Computed values

B20 MnSi, uniaxially strained by +1.5% along [001], zero transverse strain by r2SCAN => DOS within ~0.2 eV of E$_F$ 0.268 states/eV per atom, spin polarization ratio near the Fermi energy -42.27 %, highest spin moment of any atom 2.297 μB; vs experiment: unstrained MnSi (B20, P213): ordered moment 0.4 μB (for Mn, approximate, low-temperature helical phase)
Ba$_2$RuCdO$_6$ (Fm$\bar{3}$m, No. 225) by LAK => DOS within ~0.2 eV of E$_F$ 0.542 states/eV per atom, spin polarization ratio near the Fermi energy 100 %, highest spin moment of any atom 1.553 μB
LaMnPtGe$_2$ (I$\bar{4}$m2, No. 119), -3% (001) biaxial strain by PET-OMat-S (machine-learned potential) => strain energy 14.13 meV/atom, avg. in-plane stress (+ = tension) -3.900 GPa
GaBiSe2 (R-3m), on the lattice of GaBiTe2 by LDA => calculated bandgap 0.0 eV
Y$_6$NbSe$_{12}$ (R$\bar{3}$, No. 148) by PBEsol => DOS within ~0.4 eV of E$_F$ 0.455 states/eV per atom
FeB-type ZrGe, P = 4 GPa by r2SCAN => lattice parameter a 7.029 angstrom, lattice parameter b 3.875 angstrom, unit-cell edge length c 5.365 angstrom, ρ 7.449 g cm⁻³, mean nearest-neighbour distance 2.669 angstrom, d$_{min}$(Ge–first shell) 2.615 angstrom
Cs$_2$InF$_5$ (P4/mmm, No. 123) by r2SCAN+D3(BJ) => calculated minimum direct band gap 5.874 eV
Ru$_2$As$_3$P (Pm, No. 6), -1.2% (001) biaxial strain by LDA => calculated bandgap 0.3 eV
In$_3$S (Imm2, No. 44) by HSE06 (remark: doubtful: it relaxed to a cell whose proportions differ from the given one's by over 8%) => cell volume per atom 27 A^3/atom
SnZnGe$_2$O$_6$ (R3, No. 146), ordered, space group R3, 29% unlike pairs by HSE06 => calculated bandgap 0.9 eV
Sr$_2$Ta$_2$O$_7$ (C2/m, No. 12) by MS2 (remark: doubtful: it includes the strain energy of another functional's geometry) => enthalpy of formation -3.1 eV per atom
La$_3$Ni$_2$O$_6$ (I4/mmm, No. 139), P = 4 GPa by r2SCAN => lattice parameter a 3.904 angstrom, unit-cell edge length c 19.28 angstrom, ρ 7.120 g cm⁻³, mean nearest-neighbour distance 2.145 angstrom, d$_{min}$(Ni–first shell) 1.952 angstrom, distance from nickel to the furthest atom in its first coordination sphere 1.952 angstrom; vs experiment: La3Ni2O6 (I4/mmm) at ambient pressure: a = 3.969, c = 19.315 Å (298 K, diffraction)